CuPb$_5$ in P4/mmm by optB88-vdW → DOS within ~0.2 eV of E$_F$ 0.434 states/eV per atom
Pt$_5$GeP in P4/mmm by PBEsol → B$_0$ 228 GPa
SnPt$_3$S$_8$ in C2/m by TM → calculated E$_g$^dir 1.114 eV
CaEuFe4Si4 in Cmmm, -3% biaxial strain in the (010) plane by MACE-MPA-0 (machine-learned potential) → mean atomic volume 15.2 A^3/atom
AgCu$_2$ZrSe$_4$ in I-42m by r2SCAN → DOS within ~0.2 eV of E$_F$ 0.869 states/eV per atom
MnAl$_2$Ge in P6$_3$/mmc by MACE-MPA-0 (machine-learned potential) (remark: without LO-TO splitting) → highest phonon wavenumber at q = 0 (without LO–TO splitting) 354 cm^-1
niobium phosphide (NbP) in I4$_1$md by rev-vdW-DF2 → arithmetic mean of the Voigt and Reuss shear moduli 109.5 GPa, E$_{VRH}$ 275.2 GPa, elastic modulus C$_{11}$ 329.0 GPa, elastic modulus C$_{12}$ 149.0 GPa, elastic modulus C$_{13}$ 123.9 GPa, elastic modulus C$_{33}$ 264.7 GPa; vs measured: C11 = 350 GPa (tetragonal non-centrosymmetric, single crystal, 77 K, ultrasound pulse-echo), C33 = 270 GPa (tetragonal non-centrosymmetric, single crystal, 77 K, ultrasound pulse-echo)
SrCaMgH6 in P3m1 by WC → reciprocal of the direction-averaged inverse hole effective mass 0.399 m_0
W$_2$NbS$_5$Te in P3m1 by optB88-vdW → formation energy from the elements -0.90 eV per atom
Ta$_3$V$_2$CN$_4$ in P3m1 by rVV10 → DOS within ~0.2 eV of E$_F$ 0.375 states/eV per atom
YLuN$_2$ in P-3m1 by MACE-MPA-0 (machine-learned potential) → mean atomic volume 14.1 A^3/atom
Pb2CdSn3S6 in C2/m by PET-MAD-S 1.6 (machine-learned potential) → mean atomic volume 25.1 A^3/atom